How well do first-principles methods describe Rb2ScSi4O10F (P21/m)?

Volume: calculated: DFT (r2SCAN) 14.69 Å³/atom | lab: 14.59 Å³/atom (298 K, diffraction)